Simulation summary

## CoBaSbO5 in C2/c
HSE results
sizes of the largest moments within atomic spheres (Co): 2.93 μB
sizes of the largest moments within atomic spheres (O): 0.19 μB

## CsK2Mn3P4O14Cl in P2/c
HSE results
sizes of the largest moments within atomic spheres (Mn): 4.27 μB

## URb2I5Cl in I4mm
HSE results
sizes of the largest moments within atomic spheres (U): 1.93 μB

## CrIn2F4 in P2/m
HSE results
sizes of the largest moments within atomic spheres (Cr): 3.19 μB

## MnLiRbBr4 in P21/m
HSE results
sizes of the largest moments within atomic spheres (Mn): 4.42 μB

## CrLa2SbO7 in Imma
HSE results
sizes of the largest moments within atomic spheres (Cr): 2.55 μB

## haradaite (VSrSi2O7)
HSE results
sizes of the largest moments within atomic spheres (V): 0.71 μB

## Rh3CuO6 in Cmmm
HSE results
sizes of the largest moments within atomic spheres (Cu): 0.73 μB
sizes of the largest moments within atomic spheres (Rh): 0.27 μB

## Ba3Mn2NbO9 in C2/m
HSE results
sizes of the largest moments within atomic spheres (Mn): 3.11 μB
sizes of the largest moments within atomic spheres (O): 0.18 μB

## AuNiTe2 in R-3m
HSE results
sizes of the largest moments within atomic spheres (Ni): 1.05 μB

## Sr2CoWO6 (strontium cobalt tungstate) in P-1
HSE results
sizes of the largest moments within atomic spheres (Co): 2.64 μB
experiment: Sr2CoWO6 (P21/c): ordered moment = 2.35 μB (powder, for Co, 4 K, neutron diffraction)

## Rb6IF12 in R-3
HSE results
sizes of the largest moments within atomic spheres (F): 0.17 μB